PBEsol predicts that N4VW3 (space group P-6m2) (remark: without LO-TO splitting) has a highest optical phonon frequency at Γ of 590 cm^-1.

PBEsol predicts that NaP3 (space group R-3m) has an E_f of 0.3 eV atom⁻¹.

PBEsol predicts that MoNTi (space group I4_1md) (remark: doubtful) has a bulk modulus B of 190 GPa.

PBEsol predicts that α-tin (space group Fd-3m) (under 6 GPa pressure) has a volume per atom of 31 A^3/atom. As measured, Sn (Fd-3m) at ambient pressure has a volume of 34.19 Å³/atom (diffraction).

r2SCAN predicts that alpha-Ti (space group P63/mmc) (+1.5% biaxial strain in the (0001) plane) has an ab-plane ρ × λ of 12.38 10⁻¹⁶ Ω m², a ρλ along the c-axis of 10.92 10⁻¹⁶ Ω m², an energy difference ΔE with respect to the unstrained lattice of 5.214 meV atom⁻¹ and a direction-averaged in-plane stress σip (positive for tension) of 3.114 GPa.

PBEsol predicts that C2HfSi (space group P3m1) (under uniaxial strain of -2.4% in the [1-100] direction, other dimensions fixed) (remark: doubtful) has an effective mass of electrons of 0.34 m₀.

LAK gives AlBPSb (space group P3m1) (remark: doubtful: it includes the strain energy of another functional's geometry) an E_f of -0.1 eV atom⁻¹.

PBE gives W7Ta (space group Pm-3) an E_f of 0.1 eV atom⁻¹.

r2SCAN predicts that δ′-niobium nitride (biaxially strained by -1% in the (0001) plane) has a ρ(300 K) of 18 μΩ cm. As measured, unstrained NbN (phase not stated) has a resistivity of 58 μΩ cm.

PBEsol gives Al2N4ScY (space group P4mm) (remark: without LO-TO splitting) a highest optical phonon frequency at Γ of 802 cm^-1.

r²SCAN+rVV10 predicts that BaCu2S2 (space group I4/mmm) (remark: doubtful: it includes the strain energy of another functional's geometry) has an E_f of -1.2 eV atom⁻¹.

PET-OMat-S+D3(BJ) (machine-learned potential) predicts that zinc blende cadmium telluride (space group F-43m) (-3% uniaxial strain parallel to [111]) has an energy difference ΔE with respect to the unstrained lattice of 4.024 meV atom⁻¹ and a longitudinal stress in uniaxial tension (+) or compression (−) of -1.308 GPa.